Li2CrS2Cl in R-3m; r²SCAN; formation energy: -1.55 eV per atom
CsGdO2 in P63/mmc; r²SCAN; formation energy: -2.81 eV per atom
Nb2Ni21Be6 in Fm-3m; r²SCAN; formation energy: -0.17 eV per atom
Ba2CuAlS4 in Fddd; HSE06; magnetic moment: 0.00 μB per atom
chalcopyrite LGSe; HSE06; computed band gap: 3.06 eV; vs experiment: band gap 3.4 eV (powder, optical band gap)
BaIr in P4/mmm; r²SCAN; density: 10.31 g/cm³; cohesive energy: 4.21 eV/atom; states at Fermi level: 0.529 per eV per atom
CsMn2F6 in Imma; r²SCAN+U; formation energy: -2.97 eV per atom
bismuth trifluoride in P-3m1; r²SCAN; volume: 16.5 Å³ per atom; vs experiment: BiF3 (Fm-3m): volume 12.10 Å³/atom (295 K, diffraction)
Hf2MnCo4Sn in Fd-3m; r²SCAN; largest atomic moment: 3.57 μB; magnetisation: 0.71 T; size of the spin polarisation at Fermi level: 100 %; lead of parallel spins over the best other order: 70 meV per magnetic atom
KAg2F6 in P4/m; r²SCAN; largest atomic moment: 0.23 μB; magnetisation: 0.00 T; size of the spin polarisation at Fermi level: 12 %
Tl2MgO2 in P-3m1; r²SCAN+rVV10; computed band gap: 1.34 eV
La4Y3Pd3 in P63mc; GGA-PBE; computed band gap: 0.00 eV